Computed values

| Crystal | Symmetry | Method | Mean atomic volume [Å3/atom] | experiment |
|---|---|---|---|---|
| BrF₂Tl | No. 12 | r2SCAN+rVV10 | 21.0 | - |
| radium magnesium bromide Ra₂MgBr₆ | No. 14 | r2SCAN+rVV10 | 33.5 | - |
| C26H36Al2Cl6N2 | P-1 | r2SCAN+rVV10 | 10.2 | - |
| BaGa2I6 | R3 | r2SCAN+rVV10 | 43.4 | - |
| P₂PdSc₆Se₃ | No. 12 | r²SCAN | 19.8 | - |
| intermetallic YPtGa₄ | No. 63 | r²SCAN | 18.1 | - |
| YSn3S6 | P21/m | r²SCAN | 24.3 | - |
| silver copper palladium fluoride AgCuPd₂F₈ | No. 12 | r2SCAN+U | 13.6 | - |
| cesium lithium tantalum selenide Cs₂LiTaSe₄ | No. 70 | r2SCAN+rVV10 | 34.2 | - |
| Fe7C3 | P63mc | r²SCAN | 9.1 | Fe7C3 (Pnma): volume = 9.31 Å³/atom (diffraction) |
| calcium zinc silicide Ca₂Zn₅Si₃ | No. 99 | r²SCAN | 17.8 | - |
| intermetallic NbMoIr₂ | No. 123 | r²SCAN | 15.3 | - |
| silver copper fluoride Ag₃CuF₆ | No. 148 | r²SCAN | 14.5 | - |
| magnesium nickel phosphide Mg₂Ni₁₂P₇ | No. 147 | r²SCAN | 11.8 | - |
| intermetallic Ba₁₄SrIr | No. 44 | r²SCAN | 60.5 | - |
| europium lutetium sulfide EuLuS₂ | No. 166 | r²SCAN | 21.8 | - |
| C4H14ClErO9 | C2/c | r2SCAN+rVV10 | 9.2 | volume = 9.67 Å³/atom (293 K, diffraction) |
| intermetallic TiRh₄Zn₃ | No. 139 | r²SCAN | 13.5 | - |
| C₂₈H₃₀N₄O₂S₂ | No. 2 | r2SCAN+rVV10 | 9.2 | - |
| intermetallic Ti₄Rh₃Ir | No. 123 | r²SCAN | 14.8 | - |
| La2Pt5Ga4 | Fmmm | r²SCAN | 19.4 | - |
| tantalum molybdenum silicide TaMo₄Si₃ | No. 140 | r²SCAN | 14.6 | - |
| F₁₂MnP₂ | No. 2 | r2SCAN+U+rVV10 | 11.4 | - |
| intermetallic V₃Rh₇ | No. 12 | r²SCAN | 13.5 | - |
| DyAgSe2 | I41md | r²SCAN | 24.6 | - |
| Na2CePuS4 | P2/m | r²SCAN | 24.4 | - |
| Ti4Ta2C3Sb3 | C2/c | r²SCAN | 15.2 | - |
| lanthanum yttrium magnesium nitride La₂YMgN | No. 123 | r2SCAN+rVV10 | 26.1 | - |
| strontium gold oxide Sr₄AuO₆ | No. 167 | r²SCAN | 15.2 | - |
| O₉Si₃SrZr | No. 188 | r²SCAN | 13.7 | - |
| tantalum molybdenum telluride TaMo₂Te₆ | No. 12 | r2SCAN+rVV10 | 26.5 | - |
| strontium palladium silver phosphide Sr₂PdAgP₂ | No. 187 | r²SCAN | 22.7 | - |